1. silica (#2): r2SCAN volume 19 Å3/atom; vs expt.: SiO2 (P3121): volume = 12.58 Å³/atom (diffraction)
2. Al2IrLi (#225), Ir-193 Mossbauer data: r2SCAN isomer shift at Ir nuclei with respect to a metallic Ir absorber 1.05 mm/s, quadrupole splitting (QS) at the Ir site 0.00 mm/s
3. CuPt3Ni2 (#123): r2SCAN log-log slope of magnetic moment versus volume 0.84, bulk modulus under hydrostatic loading 223 GPa
4. Sr2WO5 (Pnma): r2SCAN shear modulus μ 57.8 GPa, tensile modulus 146 GPa, Poisson's ratio 0.26, ρ_calc 6.66 g/cc, bulk modulus under hydrostatic loading 102 GPa, universal anisotropy index A^U 0.16
5. Sn4GaIn5 (#123), Sn-119 Mossbauer data: r2SCAN average Mössbauer isomer shift (IS) referenced to CaSnO3 or SnO2 2.81 mm/s
6. InLi2Br3 (#115): r2SCAN+rVV10 E_form -1.4 eV atom⁻¹
7. CaLa2Pd9 (R-3m): r2SCAN Drude plasma frequency 2.73 eV, rms band velocity at the Fermi level 3.50 ×10⁵ m/s, ρλ 25.6 ×10⁻¹⁶ Ω m², minimum unscreened plasma frequency 1.49 eV, maximum plasma energy ħω_p 3.17 eV, product of resistivity and electron mean free path along the most favourable axis 19.4 ×10⁻¹⁶ Ω m²
8. MnPd5Cu4 (P4/mmm): r2SCAN magnetic moment per atom 0.0 μ_B/atom